Simulation summary

monoclinic Ga2O3, Be-Cl pair (Be_{Ga}–Cl_{O})
functional: HSE06
association energy for (Be_{Ga}–Cl_{O}) (q = +2) from Be_{Ga} (q = +1) + Cl_{O} (q = +1) (isolated defects minus complex): 0.56 eV
association energy for (Be_{Ga}–Cl_{O}) (q = +1) from Be_{Ga} (q = 0) + Cl_{O} (q = +1) (isolated defects minus complex): 0.78 eV
association energy for (Be_{Ga}–Cl_{O}) (q = 0) from Be_{Ga} (q = -1) + Cl_{O} (q = +1) (isolated defects minus complex): 1.41 eV

AgGaGeS4 (I-4), Pr on Ag's site
functional: HSE06
remark: 4f levels left out
trap level Et − Ev (0/2+): 1.60 eV
trap depth Ec − Et (0/2+): 1.47 eV
trap level Et − Ev (2-/0): 2.61 eV
trap depth Ec − Et (2-/0): 0.46 eV

Ca4As3 (Pbam), Te on As's site, site 4g at 0.14 0.86 0
functional: HSE06
remark: further charges may be stable
trap level Et − Ev (0/+): 1.04 eV
trap depth Ec − Et (0/+): 0.08 eV

orthorhombic BaSi2O2N2 (No. 60), O vacancy (V_{O})
functional: r²SCAN with HSE06 band edges
remark: further charges may be stable
trap level Et − Ev (+/2+): 2.06 eV
trap depth Ec − Et (+/2+): 2.38 eV
trap level Et − Ev (0/+): 2.45 eV
trap depth Ec − Et (0/+): 1.99 eV

(10-11)-oriented rhombohedral Sc4IrCu2Al surface (No. 166), outermost layer half a plane of Al, subsurface Sc
functional: r²SCAN
outward displacement of the outermost Al atoms relative to the slab centre: -0.22 Å

Zr1.5Nb1.5Zn3N (No. 227), random solid solution
functional: r²SCAN
atomic volume: 14.9 Å3/atom

AlSb (F-43m), (110) surface, ending in AlSb over AlSb, from the bulk band edges
functional: HSE06
VBM depth below vacuum: 5.21 eV
lab value: ionisation energy 5.22 eV ((110) face)

orthorhombic BaCaGa4O8 (No. 44), La atom occupying a Ca lattice site (La_{Ca}), in the growth that favours it most
functional: r²SCAN with HSE06 band edges
formation energy (charge +1, Fermi level at VBM): -3.69 eV
formation energy (charge 0, Fermi level at VBM): 1.20 eV
formation energy (charge -1, Fermi level at VBM): 6.67 eV